Crystal  Symmetry  System  Theory  Remark  Result  experimental value
MgZn5SSe5  Pm  -  HSE06  -  theoretical smallest direct gap 2.651 eV  -
cubic PdIn  #221  -1.6% [110] uniaxial strain  SevenNet-l3i5 (machine-learned potential)  -  energy relative to the unstrained cell 0.174 meV/atom; uniaxial stress, positive in tension -0.244 GPa  -
orthorhombic Sr₂Pd₂FeRuGe₄  #21  -  PBEsol  -  formation energy -0.6 eV/atom  -
Ruddlesden-Popper Ba₂SnO₄  #139  -  G0W0+BSE  -  binding energy of the lowest direct exciton 0.511 eV; energy of the lowest bright exciton 4.808 eV; refractive index at 589 nm with excitons 2.016  -
rock-salt ZrN  Fm-3m  -0.8% biaxial strain in the (110) plane  r2SCAN  -  density 7.318 g/cm³; mean distance to the nearest neighbour 2.275 Å; shortest distance from N to its first shell of neighbours 2.275 Å; longest distance from N to its first shell of neighbours 2.291 Å; strain normal to the (110) plane 0.615 %  unstrained ZrN (cubic, Fm-3m): density = 7.32 g/cm³ (293 K)
orthorhombic GaAl₂Sb₃  #71  -  LDA  -  density of states within about 0.2 eV of the Fermi level 0.344 states/eV per atom  -
triclinic Cu₂Hg₂In₂TeS₅  #1  -  r2SCAN  -  density 5.980 g/cm³; mean distance to the nearest neighbour 2.394 Å; lattice constant a 7.068 Å; lattice constant b 7.085 Å; lattice constant c 7.106 Å; mean distance from Te to its 4 nearest neighbours 2.657 Å  -
NbAuLi  Cmme  at 12 GPa  PET-OMat-S (machine-learned potential)  -  volume 15 Å³/atom  -
KTaO3  Pm-3m  +1% uniaxial strain along [111]  GLLB-SC  -  theoretical band gap 4.4 eV  unstrained KTaO3 (Pm-3m): band gap = 3.55 eV (295 K, spectroscopic ellipsometry)
K3H2F  Immm  at 4.5 GPa  HSE06  -  theoretical band gap 5.2 eV  -
monoclinic MgCd₃STe₃  #6  -  HSE06  -  mean distance from Cd to its 4 nearest neighbours 2.771 Å  -
rhombohedral ordered Mg₀.₅Hg₀.₅O  #166  +2.4% [0001] uniaxial strain  SevenNet-0 (machine-learned potential)  -  energy relative to the unstrained cell 9.245 meV/atom; uniaxial stress, positive in tension 8.933 GPa  -
Mg2Al2O5  Ima2  -  PBEsol  -  formation energy -2.8 eV/atom  -
SrPbP  P4/nmm  at 4.5 GPa  HSE06  -  lowest optical phonon at the zone centre (negative if imaginary) 42.12 cm⁻¹  -
PtCo2  Cmcm  -  HSE03  -  density of states within about 0.2 eV of the Fermi level 0.406 states/eV per atom; spin polarisation near the Fermi level -45.22 %; largest spin moment on one atom 2.371 μB  -
CsKPdC2  P3m1  -  r2SCAN  doubtful  hole mass (harmonic mean over directions) 0.644 m_e  -
Cs3TeO4F  P-43m  -  PBEsol  without LO-TO splitting  highest zone-center phonon frequency 769 cm-1  -
trigonal Li₂AgAl₃Te₆  #157  -  HSE06  -  density 5.046 g/cm³; mean distance to the nearest neighbour 2.762 Å; lattice constant a 7.016 Å; lattice constant c 7.475 Å; mean distance from Ag to its 4 nearest neighbours 2.845 Å; mean distance from Li to its 4 nearest neighbours 2.819 Å  -
rhombohedral F  #166  under an applied pressure of 6 GPa  PBEsol+D3  without LO-TO splitting  highest zone-center phonon frequency 993 cm-1  -
monoclinic Cd₂Zn₂SeTe₃  #8  keeping the Mg₂Zn₂SeTe₃ lattice  PBEsol  without LO-TO splitting  highest zone-center phonon frequency 191 cm-1  -
tetragonal MgTi₂Ir₃  #123  -  vdW-DF3-opt2  -  formation energy -0.8 eV/atom  -
hexagonal NbCuAg  #194  -  vdW-DF  -  formation energy 0.2 eV/atom  -
cubic WO₃  #221  +1.2% biaxial strain parallel to (111)  PBEsol  -  lowest optical phonon at the zone centre (negative if imaginary) -271.8 cm⁻¹  -
tetragonal Ba₃Ti₂S₇  #139  -  r2SCAN  -  formation energy -2.0 eV/atom  -
hexagonal Zr₃NiPdCuAl₃  #174  -  r2SCAN  -  volume 17 Å³/atom  -
trigonal Mg₅ZnTe₆  #162  -1% [0001] uniaxial strain  HSE06  -  mean transverse strain 0.241 %  -
rhombohedral B₄PAsSb₂  #160  uniaxial strain ∥ [112̄0]: +1%, transverse dimensions constant  r2SCAN  -  theoretical band gap 0.6 eV  -
triclinic MgCdHgSeTe₂  #1  -  HSE06  -  mean distance from Mg to its 4 nearest neighbours 2.708 Å  -
orthorhombic InGa₃AlP₅  #44  -  HSE06  -  theoretical smallest direct gap 2.121 eV  -
trigonal RhCuAl₄  #156  -  r2SCAN  -  volume 15 Å³/atom  -
tetragonal Mg₅Zn₂O₇  #139  -  PBEsol  -  elastic Debye temperature 760.0 K  -
1T-PdSe2  P-3m1  at 5 GPa  HSE12s  doubtful  mean Fermi velocity 5.952 10⁵ m/s  -